Calculated properties

MACE-MPA-0 (machine-learned potential) predicts that trigonal Ti₃Ru₄Pt₂Al₃ (P3̄m1) (remark: without LO-TO splitting) has a highest phonon wavenumber at q = 0 (without LO–TO splitting) of 318 cm-1. r²SCAN+rVV10 gives tetragonal FeMoSe₄Cl (P4/nmm) (remark: doubtful; without LO-TO splitting) a highest phonon wavenumber at q = 0 (without LO–TO splitting) of 343 cm-1. PET-MAD-S 1.6+D3(BJ) (machine-learned potential) predicts that La2Se2HF (P-6m2) (remark: without LO-TO splitting) has a highest phonon wavenumber at q = 0 (without LO–TO splitting) of 907 cm-1. r2SCAN meta-GGA gives trigonal KCdInCl₆ (P312) (remark: without LO-TO splitting) a highest phonon wavenumber at q = 0 (without LO–TO splitting) of 269 cm-1. PET-OMat-S (machine-learned potential) gives tetragonal Na₂SnMoN₄ (I4̄) (remark: without LO-TO splitting) a highest phonon wavenumber at q = 0 (without LO–TO splitting) of 892 cm-1. In experiments on MgF2 (P42/mnm), the highest zone-centre phonon is 511.2 cm⁻¹ (rutile, single crystal, 300 K, Raman spectroscopy). r2SCAN meta-GGA predicts that rutile MgF2 (P42/mnm) (remark: without LO-TO splitting) has a highest phonon wavenumber at q = 0 (without LO–TO splitting) of 518 cm-1. GGA-PBEsol predicts that trigonal CsKGe₂P₂ (P3m1) (remark: without LO-TO splitting) has a highest phonon wavenumber at q = 0 (without LO–TO splitting) of 349 cm-1. GGA-PBEsol predicts that Ti2Co2Al (Immm) (remark: without LO-TO splitting) has a highest phonon wavenumber at q = 0 (without LO–TO splitting) of 402 cm-1. PET-OMat-S (machine-learned potential) gives orthorhombic Co₆Li₂CdSi₃ (Cmmm) (remark: without LO-TO splitting) a highest phonon wavenumber at q = 0 (without LO–TO splitting) of 428 cm-1. MACE-MPA-0 (machine-learned potential) predicts that tetragonal La₂RhIn₄Ge₂ (I4/mmm) (remark: without LO-TO splitting) has a highest phonon wavenumber at q = 0 (without LO–TO splitting) of 183 cm-1. HISS gives tetragonal LiAgGa₂Se₄ (I4̄) (remark: without LO-TO splitting) a highest phonon wavenumber at q = 0 (without LO–TO splitting) of 328 cm-1. PET-OMat-S (machine-learned potential) predicts that tetragonal InIrLi₂ (I4/mmm) (remark: without LO-TO splitting) has a highest phonon wavenumber at q = 0 (without LO–TO splitting) of 406 cm-1. PET-OMat-S (machine-learned potential) predicts that IrRu3Ge4 (R3) (remark: without LO-TO splitting) has a highest phonon wavenumber at q = 0 (without LO–TO splitting) of 286 cm-1. PET-OMat-S (machine-learned potential) gives Ag4CuIn3 (P3m1) (remark: without LO-TO splitting) a highest phonon wavenumber at q = 0 (without LO–TO splitting) of 186 cm-1. WC predicts that Ba3ScO (Pm-3m) (remark: without LO-TO splitting) has a highest phonon wavenumber at q = 0 (without LO–TO splitting) of 172 cm-1. PET-OMat-S (machine-learned potential) gives Na4GaBr5 (C2/m) (remark: without LO-TO splitting) a highest phonon wavenumber at q = 0 (without LO–TO splitting) of 160 cm-1. PET-MAD-S 1.6 (machine-learned potential) predicts that CsTaBr3 (P63/mmc) (remark: without LO-TO splitting) has a highest phonon wavenumber at q = 0 (without LO–TO splitting) of 184 cm-1. GFN1-xTB (tight binding) predicts that cubic Pt₇Pb (Fm3̄m) (remark: without LO-TO splitting) has a highest phonon wavenumber at q = 0 (without LO–TO splitting) of 153 cm-1. GGA-PBEsol predicts that hexagonal ScAuSn (P6₃/mmc) (remark: without LO-TO splitting) has a highest phonon wavenumber at q = 0 (without LO–TO splitting) of 220 cm-1. SevenNet-0 (machine-learned potential) gives trigonal CrVTiN₃ (P3m1) (remark: not the ground state; without LO-TO splitting) a highest phonon wavenumber at q = 0 (without LO–TO splitting) of 659 cm-1. MACE-MPA-0 (machine-learned potential) gives monoclinic Ca₄Al₂Ge₂AsP (Pm) (remark: without LO-TO splitting) a highest phonon wavenumber at q = 0 (without LO–TO splitting) of 345 cm-1. Measurements on BiNbO4 (Pnna) find a highest zone-centre phonon of 894 cm⁻¹ (powder, Raman scattering at room temperature). MACE-MPA-0+D3(BJ) (machine-learned potential) gives orthorhombic BiNbO₄ (Cmc2₁) (remark: without LO-TO splitting) a highest phonon wavenumber at q = 0 (without LO–TO splitting) of 826 cm-1. GGA-PBEsol gives NiPdGe2 (P21/m) (remark: without LO-TO splitting) a highest phonon wavenumber at q = 0 (without LO–TO splitting) of 260 cm-1. PET-OMAD-S (machine-learned potential) predicts that tetragonal Ba₄Mg₃Li (P4/mmm) (remark: without LO-TO splitting) has a highest phonon wavenumber at q = 0 (without LO–TO splitting) of 205 cm-1. GGA-PBEsol predicts that tetragonal Y₂TaNbSi₂ (P4̄m2) (remark: without LO-TO splitting) has a highest phonon wavenumber at q = 0 (without LO–TO splitting) of 319 cm-1. SevenNet-0 (machine-learned potential) predicts that trigonal HgBe₇S₅Se₃ (P3m1) (remark: without LO-TO splitting) has a highest phonon wavenumber at q = 0 (without LO–TO splitting) of 612 cm-1. MACE-MPA-0 (machine-learned potential) predicts that Ca4AuO5 (I4/m) (remark: without LO-TO splitting) has a highest phonon wavenumber at q = 0 (without LO–TO splitting) of 371 cm-1. PET-OMat-S (machine-learned potential) predicts that rhombohedral Cd₄MgIn₃ (R3̄m) (remark: without LO-TO splitting) has a highest phonon wavenumber at q = 0 (without LO–TO splitting) of 123 cm-1. PET-OMat-S (machine-learned potential) gives orthorhombic Hf₃CdC (Cmcm) (remark: without LO-TO splitting) a highest phonon wavenumber at q = 0 (without LO–TO splitting) of 586 cm-1. MACE-MPA-0 (machine-learned potential) gives orthorhombic Rh₆ZnPt (Cmmm) (remark: without LO-TO splitting) a highest phonon wavenumber at q = 0 (without LO–TO splitting) of 221 cm-1. r2SCAN meta-GGA gives rhombohedral In₆O (R3̄m) (remark: without LO-TO splitting) a highest phonon wavenumber at q = 0 (without LO–TO splitting) of 512 cm-1. HSE06 hybrid DFT gives AgCu2 (Cmcm) (remark: without LO-TO splitting) a highest phonon wavenumber at q = 0 (without LO–TO splitting) of 196 cm-1.